First-principles data

## FeRhNi2 (Pmm2)
DFT-PBE results
density of states within about 0.2 eV of the Fermi level: 0.869 states/eV per atom
spin polarisation near the Fermi level: -12.00 %
largest spin moment on one atom: 3.022 μB

## AgCu2Sn (Pm), under uniaxial strain of +3.6% in the [001] direction, other dimensions fixed
DFT-r2SCAN results
density of states within about 0.2 eV of the Fermi level: 0.230 states/eV per atom
uniaxial stress, positive in tension: 3.579 GPa

## In (R-3m)
DFT (LDA) results
density of states within about 0.2 eV of the Fermi level: 0.516 states/eV per atom

## L10 NiFe (P4/mmm), (001)-plane biaxial strain: +1%
DFT-PBEsol results
density of states within about 0.2 eV of the Fermi level: 0.630 states/eV per atom
mean Fermi velocity: 4.462 10⁵ m/s
spin polarisation near the Fermi level: -41.84 %
largest spin moment on one atom: 2.590 μB
energy relative to the unstrained cell: 1.394 meV/atom
mean in-plane stress, positive in tension: 2.785 GPa
expt.: unstrained NiFe (alloy, Fm-3m): ordered moment = 2.6 μB (for Fe, neutron diffuse scattering)

## TiRhCoAl (Pmmm)
DFT (LDA) results
density of states within about 0.2 eV of the Fermi level: 0.867 states/eV per atom
mean Fermi velocity: 2.553 10⁵ m/s
largest spin moment on one atom: 0.000 μB

## NbMoRuCo (Pmmm), (100)-plane biaxial strain: -1%
DFT-PBEsol results
density of states within about 0.2 eV of the Fermi level: 1.099 states/eV per atom
mean Fermi velocity: 4.459 10⁵ m/s
energy relative to the unstrained cell: 2.357 meV/atom
mean in-plane stress, positive in tension: -2.668 GPa

## GeYInSe4 (I-4m2)
DFT-PBE results
remark: doubtful
density of states within about 0.2 eV of the Fermi level: 0.216 states/eV per atom

## Sr2TiNbO6 (P4/mmm), +1.6% uniaxial strain along [110]
optB88-vdW results
density of states within about 0.2 eV of the Fermi level: 0.199 states/eV per atom